Calculated properties

Within DFT (PBEsol), trigonal Al1 In1 P2 in P3m1, no. 156 is found to have a Hill-averaged shear modulus GH of 36.96 GPa, a polycrystalline Young's modulus (Hill) of 95.35 GPa, a C11 of 128.4 GPa, a C12 of 54.01 GPa and a C13 of 40.72 GPa.

elpasolite Cs2AgSbCl6 (+2.4% isotropic strain within the (111) plane) was studied in DFT (PBEsol), where its average volume per atom equals 30.1 Å³ per atom. Measurements on unstrained Cs2AgSbCl6 (Fm-3m) find a volume of 30.32 Å³/atom (213 K, diffraction).

HfPtSi in F-43m (-1.2% biaxial strain in the (001) plane) was studied in DFT (PBEsol), where its hole effective mass (harmonic mean over directions) equals 0.432 m_0, its Hill-averaged shear modulus GH equals 71.86 GPa, its polycrystalline Young's modulus (Hill) equals 190.6 GPa, its E(ε) − E(0) equals 3.875 meV per atom and its mean in-plane stress (negative in compression) equals -2.776 GPa.

Within DFT (PBEsol), rhombohedral Ge1 Mg1 N2 in R-3m, no. 166 is found to have an enthalpy of formation of -0.51 eV/atom.

Within DFT (PBEsol), orthorhombic Co4 Hf1 Si4 Zr1 in Cmmm, no. 65 is found to have a bulk modulus K of 204 GPa.

monoclinic Al2 Au1 Cu1 in P2/m, no. 10 was studied in DFT (PBEsol), where its average Au-site bond length (12 nearest neighbors) equals 2.774 angstrom.

Within DFT (PBE), cubic I4 K3 Rb1 in Pm-3m, no. 221 is found to have an average volume per atom of 48.2 Å³ per atom.

Within PW91, tetragonal Ag1 Al3 Pt1 Rh1 in P4mm, no. 99 (cell parameters taken from RhPtNiAl3) is found to have an electronic DOS in a window of about ±0.2 eV centered on the Fermi energy of 0.350 states/eV per atom.

rhombohedral As2 K4 Zn1 in R-3m, no. 166 (at 1.5 GPa) was studied in SevenNet-0 (machine-learned potential), where its average volume per atom equals 34.1 Å³ per atom. When As2 K4 Zn1 (R-3m) at ambient pressure is measured, the volume is 36.67 Å³/atom (293 K, diffraction).

Within PET-OMAD-S (machine-learned potential), W2RuPt in Pmm2 is found to have a lowest zone-center optical phonon frequency (negative if imaginary) of 81.53 cm-1.

B1 TiC (at 3 GPa) was studied in PET-OMAD-S (machine-learned potential), where its average volume per atom equals 9.8 Å³ per atom. In experiments on TiC (Fm-3m) at ambient pressure, the volume is 10.13 Å³/atom (diffraction).

Within WC, rhombohedral Ti1 W4 in R-3m, no. 166 is found to have an electronic DOS in a window of about ±0.2 eV centered on the Fermi energy of 0.439 states/eV per atom.